According to rVV10, C in R-3m has an average volume per atom of 9.1 Å^3/atom. In experiments on C (Fd-3m), the volume is 5.67 Å³/atom (293 K, diffraction). At the HSE06 level, MgHgZn2S4 in R3m shows an average volume per atom of 22.1 Å^3/atom. At the PET-MAD-S 1.6 (machine-learned potential) level, Zn5STe4 in R3m shows an average volume per atom of 26.7 Å^3/atom. At the MACE-MPA-0 (machine-learned potential) level, AuCuS in Cmcm shows an average volume per atom of 19.2 Å^3/atom.